{"compound": "SbCl3", "space_group": "Ama2", "method": "HSE06+D3(BJ)", "theoretical smallest valence-to-conduction band gap at the same k-point [eV]": 4.048}
{"compound": "InF3", "space_group": "R-3c, #167", "expt.": "band gap = 8.2 eV", "method": "HSE06@PBE", "theoretical smallest valence-to-conduction band gap at the same k-point [eV]": 6.395}
{"compound": "ordered Cs0.75Na0.25Se", "space_group": "Immm, #71", "method": "PBEsol+D3(BJ)", "theoretical smallest valence-to-conduction band gap at the same k-point [eV]": 0.798}
{"compound": "Ca2ScAgS4", "space_group": "P2/m, #10", "system": "[100] axis strained by +2.4%, remaining dimensions unchanged", "method": "GGA-PBEsol", "theoretical smallest valence-to-conduction band gap at the same k-point [eV]": 0.814}
{"compound": "Mo3Se4Te2", "space_group": "P3m1", "system": "at 3 GPa", "method": "DFT-LDA", "theoretical smallest valence-to-conduction band gap at the same k-point [eV]": 0.820}
{"compound": "SrPbSCl2", "space_group": "P2/m", "system": "on the lattice of SrCaSCl2", "method": "GGA-PBEsol", "theoretical smallest valence-to-conduction band gap at the same k-point [eV]": 2.299}
{"compound": "Pb5CdSe6", "space_group": "C2/m, #12", "method": "HSE", "theoretical smallest valence-to-conduction band gap at the same k-point [eV]": 1.258}
{"compound": "ordered C2Se0.5S2.5", "space_group": "Pc, #7", "system": "P = 2 GPa", "method": "rVV10", "theoretical smallest valence-to-conduction band gap at the same k-point [eV]": 0.872}
{"compound": "La2PbTiO6", "space_group": "R3, #146", "method": "HSE", "theoretical smallest valence-to-conduction band gap at the same k-point [eV]": 3.827, "median energy of optical excitations [eV]": 8.387}
{"compound": "BeHg6Te7", "space_group": "R3, #146", "method": "HSE", "theoretical smallest valence-to-conduction band gap at the same k-point [eV]": 0.461, "hole effective mass (harmonic mean over directions) [m0]": 0.091}
{"compound": "As2S3", "space_group": "P-1, #2", "system": "uniaxially strained by +0.5% along [010]", "expt.": "unstrained As2S3 (phase not stated): smallest direct gap = 2.8 eV (single crystal, absorption)", "method": "r2SCAN+D3(BJ)", "theoretical smallest valence-to-conduction band gap at the same k-point [eV]": 2.322}
{"compound": "CuPS3", "space_group": "P42/mnm", "system": "at 3 GPa", "expt.": "CuPS3 (P42/mnm) at ambient pressure: band gap = 2.2 eV (298 K, UV-vis diffuse reflectance)", "method": "r²SCAN", "theoretical smallest valence-to-conduction band gap at the same k-point [eV]": 1.465}
{"compound": "hexagonal MoTe2", "system": "sheared by +1.5% between the [11-20] and [0001] axes", "expt.": "unstrained MoTe2 (P63/mmc): smallest direct gap = 1.03 eV (room-temperature photoluminescence)", "method": "HSE", "theoretical smallest valence-to-conduction band gap at the same k-point [eV]": 1.443}
{"compound": "K2MgBr2Cl2", "space_group": "I4/mmm, #139", "method": "HSE", "theoretical smallest valence-to-conduction band gap at the same k-point [eV]": 5.675, "hole effective mass (harmonic mean over directions) [m0]": 1.802}
{"compound": "MgSnP2O8", "space_group": "C2/m, #12", "system": "-1% isotropic strain within the (010) plane", "method": "MS-B86bl", "theoretical smallest valence-to-conduction band gap at the same k-point [eV]": 3.618}
{"compound": "C46H44N6S2", "space_group": "P-1, #2", "method": "TASK", "theoretical smallest valence-to-conduction band gap at the same k-point [eV]": 1.032}
{"compound": "LaYO3", "space_group": "R-3, #148", "system": "-0.75% isotropic strain within the (11-20) plane", "method": "DD-PBE0", "theoretical smallest valence-to-conduction band gap at the same k-point [eV]": 6.638}
{"compound": "HfZrMo4O16", "space_group": "Pm", "system": "+1.6% biaxial strain in the (001) plane, other dimensions held", "method": "CAM-B3LYP", "theoretical smallest valence-to-conduction band gap at the same k-point [eV]": 8.140}
{"compound": "LaFBr2", "space_group": "R3m, #160", "method": "r2SCAN+D3(BJ)", "theoretical smallest valence-to-conduction band gap at the same k-point [eV]": 4.210}
{"compound": "Sb2SeTe2", "space_group": "R3m", "expt.": "Sb2SeTe2 (alloy, R-3m): band gap = 0.38 eV (4.2 K, infrared transmission)", "method": "HSE", "theoretical smallest valence-to-conduction band gap at the same k-point [eV]": 0.492}
{"compound": "C6H4S4", "space_group": "P-1", "method": "HSE12", "theoretical smallest valence-to-conduction band gap at the same k-point [eV]": 3.000, "hole effective mass (harmonic mean over directions) [m0]": 2.344}
{"compound": "SbNO", "space_group": "I2_12_12_1, #24", "system": "uniaxially strained by -1.5% along [001]", "method": "AM05", "theoretical smallest valence-to-conduction band gap at the same k-point [eV]": 1.655}
{"compound": "Bi2O3", "space_group": "P-42_1c, #114", "system": "+0.5% isotropic strain within the (001) plane", "expt.": "unstrained Bi2O3 (β, tetragonal, P-421c): band gap = 2.58 eV", "method": "SCAN", "theoretical smallest valence-to-conduction band gap at the same k-point [eV]": 1.832}
{"compound": "WCl6", "space_group": "P-31m", "method": "DFT-LDA", "theoretical smallest valence-to-conduction band gap at the same k-point [eV]": 1.752}
{"compound": "CaPb3Ge2O8", "space_group": "C2, #5", "system": "uniaxially strained by -0.5% along [010]", "method": "GGA-PBEsol", "theoretical smallest valence-to-conduction band gap at the same k-point [eV]": 2.926}
{"compound": "MgLa2SiS6", "space_group": "R-3, #148", "method": "PBEsol+D3", "theoretical smallest valence-to-conduction band gap at the same k-point [eV]": 1.256}
{"compound": "ordered MgTe0.2Se0.8", "space_group": "Immm, #71", "method": "r²SCAN", "theoretical smallest valence-to-conduction band gap at the same k-point [eV]": 1.490}
{"compound": "SnGe4SiN8", "space_group": "Pm", "system": "+1.8% shear strain between [100] and [010]", "method": "mBJ", "theoretical smallest valence-to-conduction band gap at the same k-point [eV]": 3.229}
{"compound": "GaAl2Bi3", "space_group": "P3m1, #156", "method": "r2SCAN0", "theoretical smallest valence-to-conduction band gap at the same k-point [eV]": 0.547}
{"compound": "CdZn4Se5", "space_group": "I-4m2", "expt.": "Cd0.2Zn0.8Se (alloy, zincblende, F-43m): band gap = 2.37 eV (film, 300 K, spectroscopic ellipsometry)", "method": "TPSSh", "theoretical smallest valence-to-conduction band gap at the same k-point [eV]": 1.865}
{"compound": "Pb4GaVO8", "space_group": "Cmmm, #65", "system": "P = 2 GPa", "method": "HSE", "theoretical smallest valence-to-conduction band gap at the same k-point [eV]": 2.195}
{"compound": "Ti3Si4C7", "space_group": "R3m, #160", "method": "SOGGA", "theoretical smallest valence-to-conduction band gap at the same k-point [eV]": 1.153}